DFT results

Task: estimate the GGA-PBEsol result for In<sub>2</sub>Au<sub>2</sub>O<sub>3</sub>S<sub>3</sub> [C2] ((100) plane strained biaxially by -1%).
Answer: a 13.17 Å, unit cell dimension b 3.999 Å, unit cell dimension c 8.268 Å, ρ 7.343 g/cm^3, average nearest-neighbor distance ⟨d<sub>NN</sub>⟩ 2.082 Å and min. O–1NN distance 2.062 Å

Q: What does GGA-PBEsol give for scotlandite (lead sulphite)?
A: The a is 4.476 Å, the unit cell dimension b is 5.318 Å, the unit cell dimension c is 6.303 Å, the ρ is 6.605 g/cm^3, the average nearest-neighbor distance ⟨d<sub>NN</sub>⟩ is 1.749 Å and the angle between the a and c axes of the conventional cell is 105.7 deg.
In experiments on PbSO3 (P21/m), a = 4.505, b = 5.333, c = 6.405 Å (X-ray diffraction, on the paper's own axes) and the density is 6.37 g/cm³ (scotlandite).

Q: What does GGA-PBEsol give for a sheet of InGaS2?
A: The a is 3.701 Å, the average nearest-neighbor distance ⟨d<sub>NN</sub>⟩ is 2.433 Å, the thickness d from the bottommost to the topmost atom is 4.925 Å, the min. Ga–1NN distance is 2.382 Å and the longest Ga–neighbour distance in the first coordination sphere is 2.606 Å.

Q: What does GGA-PBEsol give for a sheet of SnGeBi4Te8 (-1% uniaxial strain in its plane, at right angles to a shortest lattice vector)?
A: The a is 4.312 Å, the unit cell dimension b is 7.386 Å, the average nearest-neighbor distance ⟨d<sub>NN</sub>⟩ is 3.000 Å, the thickness d from the bottommost to the topmost atom is 11.30 Å, the min. Te–1NN distance is 2.771 Å and the longest Te–neighbour distance in the first coordination sphere is 3.298 Å.

Q: What does GGA-PBEsol give for Ni3AgAl4 [Cmmm] (-1.5% biaxial strain in the (001) plane)?
A: The a is 5.970 Å, the unit cell dimension b is 11.66 Å, the unit cell dimension c is 2.898 Å, the ρ is 6.453 g/cm^3, the average nearest-neighbor distance ⟨d<sub>NN</sub>⟩ is 2.508 Å and the min. Ni–1NN distance is 2.479 Å.

Q: What does GGA-PBE give for Pb<sub>2</sub>SeTe [R-3m]?
A: The a is 4.510 Å, the unit cell dimension c is 22.10 Å, the ρ is 7.947 g/cm^3 and the average nearest-neighbor distance ⟨d<sub>NN</sub>⟩ is 3.157 Å.

Q: What does GGA-PBEsol give for a sheet of W<sub>3</sub>S<sub>4</sub>Se<sub>2</sub> (uniaxial Δa/a<sub>0</sub> = -3%, with a the shortest lattice vector)?
A: The a is 3.092 Å, the unit cell dimension b is 16.64 Å, the average nearest-neighbor distance ⟨d<sub>NN</sub>⟩ is 2.413 Å, the thickness d from the bottommost to the topmost atom is 3.331 Å, the min. W–1NN distance is 2.384 Å and the longest W–neighbour distance in the first coordination sphere is 2.534 Å.

Task: estimate the GGA-PBE result for TaSi<sub>2</sub>CGe<sub>2</sub> [P3m1] ((0001) plane strained biaxially by -4.5%).
Answer: a 3.378 Å, unit cell dimension c 20.50 Å, ρ 6.463 g/cm^3, average nearest-neighbor distance ⟨d<sub>NN</sub>⟩ 2.160 Å, min. C–1NN distance 1.924 Å and longest C–neighbour distance in the first coordination sphere 2.059 Å

Q: What does GGA-PBE give for GaAlAsSb [P3m1] (-0.5% uniaxial strain parallel to [1-100])?
A: The a is 4.215 Å, the unit cell dimension c is 20.74 Å, the ρ is 4.562 g/cm^3, the average nearest-neighbor distance ⟨d<sub>NN</sub>⟩ is 2.554 Å, the min. Al–1NN distance is 2.491 Å and the longest Al–neighbour distance in the first coordination sphere is 2.690 Å.

Task: estimate the GGA-PBE result for InAl<sub>5</sub> [C2/m] (+4.5% uniaxial strain parallel to [001]).
Answer: a 5.148 Å, unit cell dimension b 8.804 Å, unit cell dimension c 5.227 Å, ρ 3.752 g/cm^3, average nearest-neighbor distance ⟨d<sub>NN</sub>⟩ 2.889 Å and min. Al–1NN distance 2.859 Å

Task: estimate the PBE+U result for Cs<sub>2</sub>Mn<sub>6</sub>O<sub>13</sub> [C2/m].
Answer: a 16.18 Å, unit cell dimension b 3.966 Å, unit cell dimension c 8.881 Å and angle between the a and c axes of the conventional cell 101.4 deg

Task: estimate the DFT-LDA result for Ga<sub>3</sub>AlN<sub>4</sub> [P3m1] ((0001) plane strained biaxially by -0.5%).
Answer: a 3.124 Å, unit cell dimension c 10.23 Å, ρ 5.610 g/cm^3, average nearest-neighbor distance ⟨d<sub>NN</sub>⟩ 1.906 Å, min. Ga–1NN distance 1.916 Å and longest Ga–neighbour distance in the first coordination sphere 1.941 Å